DFT results

Sc5Co2 in C2/c, (311) surface, no spin
functional: r2SCAN meta-GGA
γ_surf: 1.4 J/m2

sulvanite Cu₃NbSe₄ in P4̄3m
functional: strained cells' levels (r2SCAN, without spin-orbit coupling)
hole deformation potential Ξh: 0.9 eV

orthorhombic CsNaTiO₃ in Cmcm
functional: HSE06 hybrid DFT
net magnetization: 0.0 μ_B/atom

CuIn₅S₈ thiospinel
functional: r2SCAN+rVV10
bulk modulus B: 80 GPa

orthorhombic GeSe
functional: Boltzmann equation in r2SCAN+D4
off-diagonal fraction κOD/κL at 300 K (BTE, r2SCAN): 1.99 %
mean κ_lat at T = 300 K obtained by solving the phonon Boltzmann equation with r2SCAN force constants: 4.88 W/mK
r2SCAN+vdW average phonon linewidth-to-frequency ratio at 300 K: 0.9 %
κ_lat along the lowest-conductivity axis (T = 300 K, r2SCAN+rVV10): 1.46 W/mK
ratio of maximum to minimum directional lattice thermal conductivity at 300 K from the Boltzmann transport equation with the r2SCAN functional: 6.44
observed: thermal conductivity = 2.2 W/(m K) (polycrystal, 300 K)

orthorhombic CaPtGe in Pnma
functional: r2SCAN meta-GGA
upshift of the highest-wavenumber Raman line at 1% compressive linear strain: 13.1 1/cm

monoclinic Na₈Cu₅O₁₀ in Cm
functional: r2SCAN meta-GGA
E_f: -1.2 eV per atom

MnFe5 in Amm2, (010) surface
functional: r2SCAN meta-GGA
work function: 3.9 eV

TiAsTe in Immm
functional: r2SCAN+rVV10
calculated bandgap energy: 0.0 eV

tetragonal ordered CdSe₀.₈S₀.₂ in I4̄
functional: r2SCAN+rVV10
E_f: -0.7 eV per atom

monoclinic ZnSnAsP in Cc, temperature: 300
functional: r2SCAN+rVV10
c-axis lattice thermal conductivity at 300 K from the Boltzmann transport equation with r2SCAN: 23.64 W/mK
observed: ZnSnAsP (alloy, I-42d): thermal conductivity = 2.3 W/(m K) (300 K, flash thermal diffusivity)

Li4Ca3Ge2N6 in C2/m
functional: HSE06 hybrid DFT
calculated smallest direct band-gap energy Eg,dir: 3.93 eV

SbAsTe3 in P21/m
functional: r2SCAN+rVV10
E_f: -0.1 eV per atom

monoclinic ScGaO₃ in C2/m
functional: r2SCANh
calculated bandgap energy: 5.1 eV

tetragonal Rb₃Ta(O₂)₄ in I4̄2m
functional: r2SCAN meta-GGA
average volume per atom: 17 Å3/atom
observed: volume = 16.76 Å³/atom (diffraction)

trigonal In₂TiF₆ in P3̄m1
functional: HSE06+D3
average volume per atom: 18 Å3/atom

LiNi2O4 in Imma
functional: r2SCAN+U
net magnetization: 0.1 μ_B/atom

tetragonal Cu₂CdSiSe₄ in I4̄2m, temperature: 300, mass of: Cd, mass: 24.3
functional: Boltzmann equation in r2SCAN, with Cd's mass set to 24.3
κl,avg (300 K, BTE, r2SCAN, mass of one element modified): 3.65 W/mK
lattice thermal conductivity along the most conductive direction at 300 K (BTE, r2SCAN, atomic mass of one element changed): 3.88 W/mK
minimum over directions of the lattice thermal conductivity κl at 300 K from r2SCAN Boltzmann transport with mass substitution on one element: 3.18 W/mK
r2SCAN-BTE phonon thermal conductivity anisotropy factor (highest/lowest direction) at 300 K after changing the atomic mass of one element: 1.22
r2SCAN BTE isotope-pure κph at T = 300 K, averaged over directions, with one element assigned a different mass: 3.69 W/mK
average phonon linewidth-to-frequency ratio at 300 K from the r2SCAN Boltzmann transport equation with the mass of one element modified: 2.83 %

InRhO₃ perovskite
functional: r2SCAN meta-GGA
net magnetization: 0.0 μ_B/atom

YRe2SiC in C2/m
functional: r2SCAN meta-GGA
net magnetization: 0.0 μ_B/atom

orthorhombic TaW₃ in Immm
functional: r2SCAN meta-GGA
G: 131 GPa
Young's modulus: 341 GPa

orthorhombic ordered Ga₀.₂Al₀.₈Sb in Imm2
functional: HSE06 hybrid DFT
calculated smallest direct band-gap energy Eg,dir: 1.85 eV
calculated energy gap including spin-orbit interaction: 1.38 eV
observed: Ga0.2Al0.8Sb (alloy, F-43m): band gap = 1.49 eV (300 K, cast ingot, p-type 8.6e17 to 2.8e18 cm-3, optical)

orthorhombic InSn₂S₄ (100) in Cmmm
functional: r2SCAN+rVV10
work function: 4.8 eV

hexagonal Hf₄InC₃ in P6₃/mmc
functional: G₀W₀@r2SCAN
inelastic lifetime τ of 2 eV electrons in the G0W0 approximation: 10.9 fs
hot-electron inelastic mean free path at 2 eV calculated with G0W0: 5.0 nm
hot-electron inelastic mean free path at 5 eV calculated with G0W0: 1.0 nm
inelastic lifetime τ of 2 eV holes in the G0W0 approximation: 12.8 fs
G0W0 hole inelastic mean free path at 2 eV: 5.4 nm

naquite (FeSi), temperature: 300
functional: HSE06 hybrid DFT
BTE-calculated κ_latt in the direction of easiest heat flow at 300 K (DFT-HSE06): 34.11 W/mK
orientation-averaged phonon thermal conductivity at 300 K excluding phonon-isotope scattering (BTE with the HSE06 hybrid functional): 35.50 W/mK
4-phonon scattering normalised by total scattering for heat-transporting modes at 300 K (phonon Boltzmann equation, HSE06 hybrid DFT): 2.7 %
thermal-conductivity-weighted median phonon mean free path at 300 K from HSE06 BTE calculations: 50.8 nm
300 K lattice thermal conductivity (LTC) along a from the Peierls–Boltzmann equation using HSE06: 34.11 W/mK
bb component of the lattice thermal conductivity tensor at 300 K (BTE with HSE06 force constants): 34.11 W/mK
observed: thermal conductivity = 10 W/(m K) (298 K)

rhombohedral In₃Te₄ in R3̄m
functional: r2SCAN+rVV10
G: 17 GPa
Young's modulus: 43 GPa

SrLa3Te4 in R-3m, anion: Te
functional: r2SCAN+rVV10
hydrolysis energy (forming H₂Te): 0.12 eV per H₂O

monoclinic Ac₅Ir₂O₁₂ in C2/m
functional: r2SCAN meta-GGA
net magnetization: 0.0 μ_B/atom

rhombohedral Cu₃Mg₂SbO₆ in R3̄c
functional: HSE06 with spin-orbit coupling
n-region electron density-of-states mass mde: 0.63 m0
calculated offset of the lowest direct gap above the band gap: 0.00 eV

rhombohedral ZrNb₃O₆ in R3̄, gap: HSE06, wavelength: 589, thickness: 500
functional: an independent-particle absorption spectrum (r2SCAN, shifted to HSE06's gap)
calculated energy of the absorption threshold above the fundamental gap: 0.25 eV
refractive index at 589 nm: 3.06
double refraction for 589 nm light: 0.080

SrBi2O6 in P-31m
functional: HSE06 hybrid DFT
average volume per atom: 16 Å3/atom
observed: volume = 15.77 Å³/atom (diffraction)

tetragonal Ca₂LaSnN in P4/mmm
functional: HSE06 hybrid DFT
calculated bandgap energy: 0.0 eV